{"formula": "Cu2SiSe3", "sg": "#36", "xc": "vdW-DF3-opt2", "calculated smallest direct gap [eV]": 0.459}
{"formula": "Ta2SrBa3Se9", "sg": "#164", "xc": "vdW-DF", "calculated smallest direct gap [eV]": 0.317}
{"formula": "NaCl-type BaO", "case": "+1% biaxial strain parallel to (001), zero out-of-plane strain", "expt.": "unstrained BaO (NaCl type, Fm-3m): smallest direct gap = 3.98 eV (single crystal, 2 K, direct gap at X point)", "xc": "HSE", "calculated smallest direct gap [eV]": 3.275}
{"formula": "IrCdRbBr4Cl2", "sg": "#5", "xc": "DFT-LDA", "calculated smallest direct gap [eV]": 1.780}
{"formula": "half-Heusler BiRhZr", "xc": "HSE", "calculated smallest direct gap [eV]": 1.732}
{"formula": "Mg4HgSe2Te3", "sg": "Imm2", "case": "on the lattice of Mg4MnSe2Te3", "xc": "PBEsol+U", "calculated smallest direct gap [eV]": 1.108}
{"formula": "CaSc2SnO6", "sg": "R3", "case": "on the lattice of CaY2SnO6", "xc": "DD-r2SCANH", "calculated smallest direct gap [eV]": 5.760}
{"formula": "Mn2SnS4", "sg": "Cmmm", "case": "+2.25% shear strain between [010] and [100]", "xc": "rev-vdW-DF2+SOC", "remark": "doubtful: the gap is so narrow that the bands may be crossed or inverted", "calculated smallest direct gap [eV]": 0.548}
{"formula": "K2Tl3InBr6", "sg": "C2", "xc": "DD-RSH-CAM+SOC", "calculated smallest direct gap [eV]": 3.838}
{"formula": "ordered Zr0.25Ti0.75S2", "sg": "#166", "case": "pressure: 1.5 GPa", "xc": "HISS", "calculated smallest direct gap [eV]": 0.675}
{"formula": "CdK4P2", "sg": "#166", "xc": "r²SCAN", "calculated smallest direct gap [eV]": 1.258}
{"formula": "YIn2Sc2N5", "sg": "#160", "xc": "TASK", "calculated smallest direct gap [eV]": 2.581}
{"formula": "C2CdN2S2", "sg": "#14", "xc": "rVV10", "calculated smallest direct gap [eV]": 2.724}
{"formula": "ZnHgMg2Te4", "sg": "#156", "xc": "TPSS", "calculated smallest direct gap [eV]": 0.853}
{"formula": "SnMgO3", "sg": "#221", "xc": "TASK", "calculated smallest direct gap [eV]": 4.770}
{"formula": "AlLiRb2F6", "sg": "#164", "case": "(11-20) biaxial strain, ε = -1%", "xc": "GGA-PBEsol", "calculated smallest direct gap [eV]": 7.122}
{"formula": "PbMg2GeAs4", "sg": "#82", "xc": "r2SCAN+D3(BJ)", "calculated smallest direct gap [eV]": 0.729}
{"formula": "LiCsTeO4", "sg": "#216", "xc": "v2-sregTM", "calculated smallest direct gap [eV]": 3.256}
{"formula": "rutile-type CaCl2", "expt.": "CaCl2 (Pnnm): band gap = 10.5 eV (single crystal, XPS and quantum yield)", "xc": "GGA-PBEsol", "calculated smallest direct gap [eV]": 5.262}
{"formula": "MgZrIrIn", "sg": "F-43m", "case": "-1.5% biaxial strain in the (001) plane", "xc": "HSE", "calculated smallest direct gap [eV]": 1.858, "energy relative to the unstrained cell [meV/atom]": 3.136, "mean in-plane stress, positive in tension [GPa]": -1.797}
{"formula": "La2Br4ICl", "sg": "#38", "xc": "HSE", "calculated smallest direct gap [eV]": 3.453}
{"formula": "SnTiZrSe6", "sg": "#156", "xc": "HSE06+D3", "calculated smallest direct gap [eV]": 0.930}
{"formula": "ceria (CeO2)", "expt.": "smallest direct gap = 3.27 eV (cubic fluorite, powder, UV-vis absorption)", "xc": "r²SCAN", "calculated smallest direct gap [eV]": 2.297}
{"formula": "Al2In2P3Sb", "sg": "#160", "case": "+2% biaxial strain parallel to (11-20), zero out-of-plane strain", "xc": "evGW@r2SCAN", "calculated smallest direct gap [eV]": 1.142}
{"formula": "ordered In0.25Ga0.75P", "sg": "#25", "xc": "r2SCANh", "calculated smallest direct gap [eV]": 2.271}
{"formula": "In3AgSb2Te2", "sg": "#115", "case": "+3% biaxial strain parallel to (001), zero out-of-plane strain", "xc": "HSE", "calculated smallest direct gap [eV]": 0.200}
{"formula": "CaSr2BaTe4", "sg": "#10", "xc": "mBEEF", "calculated smallest direct gap [eV]": 2.342}
{"formula": "Sc2Ba2O5", "sg": "#123", "case": "pressure: 3 GPa", "xc": "GGA-PBEsol", "calculated smallest direct gap [eV]": 1.604}
{"formula": "AlInCu2OSe3", "sg": "#1", "xc": "evGW0@r2SCAN", "calculated smallest direct gap [eV]": 0.495}
{"formula": "LiTiRhPb", "sg": "F-43m", "case": "+0.5% uniaxial strain along [001]", "xc": "DD-RSH-CAM", "calculated smallest direct gap [eV]": 1.812}
{"formula": "rhombohedral Al4C3", "case": "uniaxial strain ε = +2.4% along [11-20]", "xc": "CAM-B3LYP", "calculated smallest direct gap [eV]": 6.137}
{"formula": "Ca2BN2Br", "sg": "#166", "case": "constrained to the Ca2BN2Cl lattice", "xc": "HSE", "calculated smallest direct gap [eV]": 4.587}